Calculated properties

compound; space group; system; theory; volume per atom [A^3/atom]; lab value
LaAgOS (lanthanum silver oxysulfide); P4/nmm; -; PET-MAD-S 1.6 (machine-learned potential); 18.7; volume = 18.74 Å³/atom (diffraction)
YSc₂N₃; P3̄m1; uniaxially strained by -2% along [0001]; PET-OMat-S+D3(BJ) (machine-learned potential); 12.1; -
ScInO₃; P6₃/mmc; ε_biax = +1.5% in the (101̄0) plane; CHGNet 0.3.0 (machine-learned potential); 13.4; -
Sn₃S₂Se; P3̄m1; -; MACE-MPA-0 (machine-learned potential); 26.0; -
D019 Ti₃Ga; P6₃/mmc; uniaxially strained by -1.5% along [112̄0]; r2SCAN+rVV10; 15.9; unstrained Ti3Ga (P63/mmc): volume = 16.54 Å³/atom (diffraction)
Fe₆SnGe₂Si₃; P3m1; uniaxially strained by +3.6% along [0001]; PBEsol; 13.8; -
V₂OsB₂; P4/mnc; -; PBE; 10.2; -
TaPbSe₂; P6̄m2; uniaxially strained by -1% along [112̄0]; PBEsol; 23.5; unstrained TaPbSe2 (P-6m2): volume = 23.96 Å³/atom (diffraction)